r2SCAN+U gives tetragonal FeTiTaO6 (P4_2nm) a net magnetic moment of 0.00 μB per atom.

r2SCAN gives B32 LiAl a shear modulus of 41 GPa and a Young's modulus of 97 GPa.

r2SCAN+U gives triclinic SrCaMn(PO4)2 (P-1) a volume of 12.9 Å³ per atom.

the Boltzmann equation for a metal (on r2SCAN's electron-phonon coupling, with PBEsol's spin-orbit correction) gives HfVSi (P4/nmm) a mean free path of electrons at 300 K in r2SCAN, with any correction for spin-orbit coupling of 11.5 nm, a phonon-limited resistivity at 300 K in r2SCAN, with any correction for spin-orbit coupling of 15.45 μΩ cm, a resistivity at 300 K of a square wire 8 nm wide in r2SCAN, with any correction for spin-orbit coupling of 31.3 μΩ cm, a Drude lifetime of the electrons at 300 K in r2SCAN, with any correction for spin-orbit coupling of 22.7 fs, a ratio of the highest to the lowest resistivity by direction of 2.33 and a phonon-limited resistivity at 300 K along the best direction of 12.51 μΩ cm.

r2SCAN predicts that the (101) surface of Sc2PdIn8 (P4/mmm) has a work function of 4.02 eV.

r2SCAN gives chalcopyrite ZnSiAs2 a lattice thermal conductivity in its best direction at 300 K by the Boltzmann equation in r2SCAN of 22.65 W/(m K).

r2SCAN, quasi-harmonic to first order predicts that HfSiO4 (I41/amd) has a mean linear thermal expansion at 300 K by r2SCAN of 2.8 10⁻⁶/K, a mean linear thermal expansion from 300 to 1000 K by r2SCAN of 3.9 10⁻⁶/K, a mean Grüneisen parameter at 300 K by r2SCAN of 0.76, a thermal pressure coefficient at 300 K by r2SCAN of 1.95 MPa/K, a thermal expansion along a at 300 K by r2SCAN of 2.1 10⁻⁶/K and a thermal expansion along b at 300 K by r2SCAN of 2.1 10⁻⁶/K. When HfSiO4 (I41/amd) is measured, the linear thermal expansion coefficient is 2.77 10⁻⁶/K (polycrystal, 298 K, high-temperature XRD) and the linear thermal expansion coefficient is 3.2 10⁻⁶/K (in the basal plane, 298 to 1073 K, high-temperature XRD).

r2SCAN gives pyrite-type MgO2 a calculated least direct gap of 4.77 eV. In the lab, MgO2 (Pa-3) shows an optical gap of 4.41 eV (nanostructure, UV-Vis absorption).